Crystal, Space group, lab value, Method, Average volume per atom [A^3/atom]
rhombohedral Cd1 Mg4 Te5, "R3m, no. 160", -, r²SCAN, 34
orthorhombic Co2 Sn1 Y6, "Immm, no. 71", -, r²SCAN, 26
orthorhombic K3 Nb5 O10, "Amm2, no. 38", -, PBEsol, 14
Hf2O(PO4)2, I4/m, -, r²SCAN, 20
cubic Mn5 Pt3 Sb4, "P-43m, no. 215", -, PBE, 20
ScAlN2, R-3m, -, r²SCAN, 10
trigonal Al1 Eu1 F6 Li1, "P-31c, no. 163", -, r²SCAN, 13
hexagonal O2 Pd1, "P63mc, no. 186", -, optB86b-vdW, 12
monoclinic Ca2 O6 Sn1 V1, "P21/c, no. 14", -, r²SCAN+U, 12
hexagonal Ba1 O6 Pa1 Ta1, "P-6c2, no. 188", -, r²SCAN, 17
cubic Fe1 Ni2 O4, "Fd-3m, no. 227", -, r²SCAN, 10
orthorhombic Cd1 Cs1 Se3 Y1, "Cmcm, no. 63", "volume = 30.91 Å³/atom (153 K, diffraction)", r²SCAN+rVV10, 31
cubic La1 Mo1 Zn12, "Fm-3c, no. 226", -, r²SCAN, 16
α-quartz SiO2, "P3221, no. 154", volume = 12.54 Å³/atom (diffraction), LDA, 12
monoclinic Cs4 Pb4 Sn5, "Cm, no. 8", -, PBE, 48
hexagonal Ag5 Eu1, "P6/mmm, no. 191", volume = 21.17 Å³/atom (diffraction), PBE, 22
Ca2FeTaO6, P21/m, -, r²SCAN+U, 12
LiCuVO4, Imma, volume = 10.29 Å³/atom (diffraction), r²SCAN+U, 10
B1 InP, -, InP (F-43m): volume = 25.03 Å³/atom (diffraction), r²SCAN, 21
Cs3As7, R3, Cs3As7 (Pbca): volume = 36.98 Å³/atom (diffraction), r²SCAN+rVV10, 39
cubic Au3 Ba1, "Pm-3m, no. 221", -, PBE, 25
tetragonal As1 O3 Sb1, "I41md, no. 109", As1 O3 Sb1 (P21/c): volume = 16.22 Å³/atom (diffraction), PBE, 20
triclinic Mo4 O49 P8 Zr8, "P1, no. 1", -, r²SCAN+U, 16
monoclinic Cr1 O8 Sb1 V2, "C2/m, no. 12", -, r²SCAN+U, 10